First-principles data

Task: estimate the LDA result for cubic intermetallic LiHfPd₂ (Fm-3m, #225).
Answer: formation energy -0.62 eV per atom

Q: What does TASK give for trigonal Ga₂Al₄As₃Sb₃ (P3m1, #156)?
A: The onset of strong absorption (10 per μm) is 2.697 eV, the reflectance at 589 nm is 28.36 %, the refractive index at 589 nm is 3.267, the extinction coefficient at 589 nm is 0.191, the refractive index at 193 nm is 1.517 and the extinction coefficient at 193 nm is 2.612.

Q: What does OFR2 give for trigonal PtGe₄ (platinum germanide) (P3₁21, #152) (remark: doubtful: the average over energy may be far from the value at the Fermi level itself, and can even change the other way)?
A: The density of states within about 0.4 eV of the Fermi level is 0.259 states/eV per atom.

Task: estimate the r2SCAN result for tetragonal intermetallic PtNi₂Al₃ (P4/mmm, #123) (at the lattice parameters of MnNi₂Al₃).
Answer: reflectance at 589 nm 40.17 %, refractive index at 589 nm 2.145, extinction coefficient at 589 nm 2.109, refractive index at 193 nm 1.949 and extinction coefficient at 193 nm 2.152

Task: estimate the r2SCAN result for cubic intermetallic HfFeIr₆ (Fm-3m, #225) (remark: not the ground state).
Answer: density 19.61 g/cm³, mean distance to the nearest neighbour 2.749 Å, lattice constant a 7.775 Å and mean distance from the Fe site to its 12 nearest neighbours 2.749 Å

Task: estimate the PET-OMat-S (machine-learned potential) result for monoclinic AuCrS₂ (gold chromium sulfide) (P2/c, #13) (remark: not the ground state).
Answer: lowest optical phonon at the zone centre (negative if imaginary) 52.07 cm⁻¹

Q: What does r2SCAN give for tetragonal Sr₂AlNbO₆ (strontium aluminum niobium oxide) (P4/mmm, #123) (+2% uniaxial deformation along [001])?
A: The volume is 12.2 Å³ per atom.

Q: What does MACE-MPA-0 (machine-learned potential) give for triclinic Ca₄TiN₄ (calcium titanium nitride) (P-1, #2) (-3% uniaxial deformation along [001])?
A: The energy relative to the unstrained cell is 2.670 meV/atom and the uniaxial stress, positive in tension is -1.697 GPa.

Task: estimate the PBEsol result for orthorhombic intermetallic PtTi (Pnma, #62).
Answer: volume 15.3 Å³ per atom
Experimentally, PtTi (Pm-3m) has a volume of 16.26 Å³/atom (diffraction).

Task: estimate the LDA result for HfCuSi (P63/mmc).
Answer: volume 14.6 Å³ per atom

Q: What does HSE06 give for MgCoPd2B (P4/mmm)?
A: The volume is 13.0 Å³ per atom.

Task: estimate the HSE06 result for tetragonal MgCdPbHgSe₄ (I-4, #82).
Answer: volume 30.9 Å³ per atom

Task: estimate the vdW-DF result for tetragonal intermetallic ScHgIn₂ (P4/mmm, #123).
Answer: density of states within about 0.2 eV of the Fermi level 0.385 states/eV per atom and mean Fermi velocity 7.349 10⁵ m/s

Q: What does MVS give for orthorhombic ScOF (Pmmn, #59) (remark: doubtful)?
A: The hole mass (harmonic mean over directions) is 1.433 m_e.

Q: What does HISS give for trigonal Hg₂CdTe₃ (mercury cadmium telluride) (P-3m1, #164)?
A: The lowest optical phonon at the zone centre (negative if imaginary) is -79.92 cm⁻¹.

Task: estimate the r2SCAN+D3(BJ) result for monoclinic C₂H₄P₄ (Cc, #9).
Answer: electron effective mass 1.45 electron masses

Q: What does rVV10 give for monoclinic C₂H₆Zn (P2₁/c, #14)?
A: The formation energy is -0.10 eV per atom.

Task: estimate the r2SCAN+D3(BJ) result for Ga4Se3S (P3m1).
Answer: mean distance to the nearest neighbour 2.419 Å, lattice constant a 3.711 Å, lattice constant c 15.91 Å and mean distance from the Ga site to its 4 nearest neighbours 2.426 Å

Task: estimate the OFR2 result for cubic intermetallic Zr₆HgZn (Pm-3, #200).
Answer: density of states within about 0.2 eV of the Fermi level 0.892 states/eV per atom

Q: What does r2SCAN+SOC give for trigonal ZrNbC₂ (zirconium niobium carbide) (P-3m1, #164)?
A: The formation energy is -0.88 eV per atom.

Task: estimate the MACE-MPA-0 (machine-learned potential) result for MgCeCu2 (P63/mmc).
Answer: volume 19.9 Å³ per atom

Task: estimate the PBEsol result for wurtzite CdTe.
Answer: lowest optical phonon at the zone centre (negative if imaginary) 26.89 cm⁻¹

Q: What does PBEsol give for orthorhombic BaCr₂O₅ (barium chromium oxide) (Pmmn, #59) (+1.5% uniaxial deformation along [001])?
A: The volume is 13.9 Å³ per atom.

Q: What does r2SCAN give for tetragonal RbAgC₂ (rubidium silver carbide) (P4₂/mmc, #131)?
A: The elastic constant C33 is 13.14 GPa, the elastic constant C44 is 2.37 GPa and the Poisson's ratio (Hill average) is 0.299.